When MgZn3S4 (P3m1) (-1.5% biaxial strain parallel to (0001)) is calculated with PBEsol, the lowest optical phonon at the zone centre (negative if imaginary) is 49.19 cm⁻¹.
When Al4Te2SeS (P3m1) (lattice parameters set to Ga4Te2SeS values) is calculated with HSE06@PBE, the computed band gap is 1.30 eV.
When Hf2ZrNb3N6 (P3m1) (+2% biaxial strain in the (0001) plane) is calculated with LDA, the volume is 11.0 Å³ per atom.
We ran LDA on LiY2Pt (Fm-3m) and found that its density of states within about 0.2 eV of the Fermi level is 0.800 states/eV per atom and its mean Fermi velocity is 3.077 10⁵ m/s.
We ran PBE on TlYS2 (R-3m) and found that its hole mass (harmonic mean over directions) is 0.343 m_e.
We ran GW (G0W0@PBE) on aluminum nitride and found that its computed band gap is 5.64 eV. In experiments on it, the band gap is 6.28 eV (hexagonal, 0 K).
When B2 SrCd is calculated with PBEsol+D3(BJ), the volume is 29.6 Å³ per atom. In experiments on it, the volume is 32.07 Å³/atom (diffraction).
We ran r2SCAN on Ca2CdCo3O6 (Fmmm) and found that its magnetic moment is 0.00 μB per atom.
When Ag4VO4 (I-4) ((100)-plane biaxial strain: +1%, cell clamped out of plane) is calculated with PBEsol (remark: doubtful), the density of states within about 0.2 eV of the Fermi level is 0.227 states/eV per atom.
When PbSb2O6 (P-31m) is calculated with HSE06@PBE, the computed smallest direct gap is 3.530 eV.
We ran LDA on AgCu3Ni2Sn2 (Amm2) and found that its density of states within about 0.2 eV of the Fermi level is 0.461 states/eV per atom.
When NbWO5 (I4mm) is calculated with SevenNet-l3i5 (machine-learned potential), the lowest optical phonon at the zone centre (negative if imaginary) is -209.9 cm⁻¹.